Calculated properties

BaMo₂O₄(PO₄)₂ [P2₁/c, monoclinic] by r2SCAN meta-GGA → D_calc 4.22 g cm⁻³, formation energy ΔEcp relative to the most competing phases -32 meV/atom, crystal binding energy relative to isolated atoms 5.64 eV atom⁻¹
Ta3Sb [Pm-3n] by anisotropic Eliashberg theory in r2SCAN → anisotropic Migdal–Eliashberg critical temperature Tc calculated with r²SCAN 0.2 K; vs measured: superconducting temperature = 0.72 K (A15)
Sc₃AsTe₃ [P2₁/m, monoclinic], (100) facet by r2SCAN meta-GGA → surface energy 0.31 J/m2
RuGa₂ [Fddd, orthorhombic], temperature: 300, grain: 20, mass of: Ga, mass: 16.0 by Boltzmann equation in the hybrid HSE06, with Ga's mass set to 16 → proportion of lattice thermal conductivity due to interband phonon tunnelling at 300 K (Boltzmann transport, HSE06, modified mass for one element) 2.50 %, four-phonon scattering fraction for heat-carrying phonons at 300 K (BTE, HSE06, one element's mass changed) 4.2 %, phonon mean free path at 50% cumulative lattice thermal conductivity at 300 K (BTE, HSE06, one element's mass changed) 47.9 nm, HSE06 phonon BTE thermal conductivity in the a direction at 300 K with a modified mass for one atomic species 11.81 W m⁻¹ K⁻¹, lattice thermal conductivity along the b axis at 300 K from the Boltzmann transport equation in HSE06 with the atomic mass of one element changed 11.47 W m⁻¹ K⁻¹, lattice thermal conductivity along the c axis at 300 K (BTE, HSE06) with the atomic mass of one element altered 17.40 W m⁻¹ K⁻¹
α'-Sr2SiO4 [Pnma] by r2SCAN meta-GGA → D_calc 4.56 g cm⁻³, formation energy ΔEcp relative to the most competing phases 6 meV/atom, crystal binding energy relative to isolated atoms 6.09 eV atom⁻¹; vs measured: density = 4.5 g/cm³ (orthorhombic, 298 K)
HgSn₃SbAs [P2₁/m, monoclinic], (210) facet by r2SCAN+rVV10 → work function 4.11 eV
Cu₃O₂ [R3̄m, rhombohedral] by r2SCAN, harmonic → maximum phonon frequency (r2SCAN) 678 1/cm, DFT (r2SCAN) frequency of the lowest-lying period-doubling lattice mode (imaginary taken as negative) 40 1/cm, high-to-low edge ratio of the lowest-lying vibrational band gap at the r2SCAN level (1 if no gap opens) 1.35, harmonic vibrational heat capacity per unit volume at 298 K calculated with r2SCAN 2.654 MJ/(m³·K)
Sr₆ScAl(BO₃)₆ [R3̄, rhombohedral] by r2SCAN meta-GGA → calculated Eg (direct) 5.39 eV
Ba3Pb2(BO3)3Cl [C2221], (011) surface by r2SCAN+rVV10 (remark: perhaps lowered by a distortion) → surface energy 0.79 J/m2
MnCoB₃ [Cmcm, orthorhombic] by phonons alone in PBEsol, with the spins held in order, at 300 K → electronic mean free path ℓ (300 K, phonon scattering only) 3.0 nm, ρph(300 K) 63.23 μΩ-cm
chalcopyrite MgSiAs2 [I-42d], bands: hse06, direction: fastest, kelvin: 300, field: 100, length: 50, height: 0.53 by ensemble Monte Carlo (on r2SCAN's valleys corrected by HSE06, with an input set by hand) (remark: with an input chosen by hand) → electron peak velocity v_peak 1.24 10⁷ cm/s, electric field to reach 90% of the maximum electron drift velocity 35 kV/cm, field strength at which the electron drift velocity vd peaks 50 kV/cm, drop in electron drift velocity from its peak to its value at twice the peak field 22 %, electron drift velocity at 100 kV/cm 0.96 10⁷ cm/s, electron ⟨E⟩ at 100 kV/cm 0.497 eV
RbCuHfTe₃ [P2₁/m, monoclinic] by HSE06 hybrid DFT → κ_lat (a axis, 300 K, HSE06 BTE) 0.43 W m⁻¹ K⁻¹, HSE06 phonon thermal conductivity in the b direction at 300 K from Boltzmann transport theory 1.29 W m⁻¹ K⁻¹, HSE06 lattice thermal conductivity κ_lat in the c direction at 300 K from the phonon Boltzmann equation 0.47 W m⁻¹ K⁻¹, Λ at κ_cum/κL = 0.5 (HSE06 phonon BTE, 300 K) 12.0 nm, isotopically pure mean κL at 300 K (HSE06, BTE) 0.78 W m⁻¹ K⁻¹, relative weight of the four-phonon channel in the scattering of phonons that carry heat, from HSE06-based Boltzmann transport at 300 K 18.3 %
Ba3Pd2Au3 [Cmcm] by DFT (PBEsol) → B0 43 GPa
Sr₂N [R3̄m, rhombohedral] by rev-vdW-DF2 → magnetic moment per atom 0.00 μB/atom
scheelite-type YVO₄ by r2SCAN+rVV10 → magnetic moment per atom 0.00 μB/atom
RbHoBr4 [C2/c] by r2SCAN+rVV10 (remark: 4f moments left out) → magnetic moment per atom 0.00 μB/atom
Sr2SnSe2S2 [Ama2] by r2SCAN+rVV10 → magnetic moment per atom 0.00 μB/atom
hexagonal YInO₃ [P6₃cm, hexagonal] by r2SCAN meta-GGA → magnetic moment per atom 0.00 μB/atom
ordered Mg₀.₇₅Cd₀.₂₅Se [P4̄3m, cubic] by Boltzmann equation in r2SCAN+rVV10 → relative coherence contribution to the lattice thermal conductivity at 300 K (BTE, r2SCAN) 1.50 %, ratio of κL in the most conductive direction to that in the least conductive at 300 K (Boltzmann transport, r²SCAN) 1.00, lowest directional κL at 300 K (r2SCAN+vdW) 8.50 W m⁻¹ K⁻¹, r2SCAN Boltzmann-equation mean phonon linewidth relative to frequency at 300 K 0.84 %, Tr(κL)/3 at 300 K from DFT (r2SCAN) and the Boltzmann transport equation 8.50 W m⁻¹ K⁻¹
Sr3Cu4Zn4 [Immm], (310) surface by r2SCAN meta-GGA → work function 2.67 eV
ordered CuGaSe₁.₅S₀.₅ [C2, monoclinic] by HSE06 hybrid DFT → calculated Eg (direct) 1.60 eV, calculated band-gap energy (incl. SOC) 1.56 eV; vs measured: CuGaSe1.5S0.5 (alloy, I-42d): band gap = 1.87 eV (experimental value quoted from Samanta)
Ti₂TaC₃ [Pnma, orthorhombic] by r2SCAN meta-GGA → magnetic moment per atom 0.00 μB/atom
Ca₂RuGe₂ [C2/m, monoclinic] by r2SCAN+rVV10 → D_calc 5.07 g cm⁻³, formation energy ΔEcp relative to the most competing phases 35 meV/atom, crystal binding energy relative to isolated atoms 4.48 eV atom⁻¹, density of states at the Fermi level 0.54 per eV per atom
HgFe₂O₄ [Fd3̄m, cubic] by r2SCAN+U, by a search for non-collinear orders → net magnetisation with non-collinear spins allowed 0.00 μB per formula unit